[r²SCAN+rVV10] Pb3Bi(PO4)3 (Cc, monoclinic): formation enthalpy = -2.12 eV atom⁻¹
[r²SCAN, corrected for spin-orbit coupling] K2Sn2S5 (C2/c): formation enthalpy = -0.91 eV atom⁻¹
[r²SCANh] C15 TaCo2 (Fd-3m): volume = 12.9 Å3/atom [experiment: volume 12.59 Å³/atom (diffraction)]
[r²SCAN+D3] trigonal Se (P3221) (remark: of the electrons alone, at long wavelengths): n = 3.20, birefringence Δn = 0.766 [experiment: refractive index 2.737 (trigonal, class 32, single crystal, at 1150 nm, in the basal plane), size of the birefringence 1.04 (trigonal)]
[revTPSS] LaAu (Pnma, orthorhombic): lattice parameter a = 7.545 Å, unit cell dimension b = 4.829 Å, c-axis lattice parameter = 5.907 Å [experiment: a = 7.605 Å (single crystal, 295 K, single-crystal X-ray diffraction, on the paper's own axes)]
[B3LYP] AlBr3 (P21/c, monoclinic) (remark: it relaxed far from the starting structure): calculated smallest direct gap = 6.27 eV
[DFT-PBEsol] NaCl-type RbBr: volume = 40.1 Å3/atom [experiment: volume 40.65 Å³/atom (diffraction)]
[r²SCAN0] alpha-Ta5Si3 (I4/mcm, tetragonal): volume = 15.6 Å3/atom [experiment: volume 15.44 Å³/atom (diffraction)]
[PBE0] Fe3Si (Fm-3m, cubic): volume = 12.2 Å3/atom [experiment: volume 11.34 Å³/atom (diffraction)]
[RPBE] CeNi2Al3 (P6/mmm, hexagonal): formation enthalpy = -0.60 eV atom⁻¹
[DFT (LDA)] YbCd6 (I23): lattice parameter a = 15.168 Å [experiment: a = 15.638 Å (diffraction)]
[HSEsol] CsCl-type TmAu: formation enthalpy = -0.92 eV atom⁻¹